| Formula | Symmetry | measured | Method | Mean atomic volume [Å3/atom] |
|---|---|---|---|---|
| PtNi3Si4 | Pm, No. 6 | - | PET-MAD-S 1.6 (machine-learned potential) | 12.8 |
| tantalum(IV) carbide | P63/mmc, No. 194 | TaC (Fm-3m): volume 11.04 Å³/atom (diffraction) | PET-OMat-S (machine-learned potential) | 13.2 |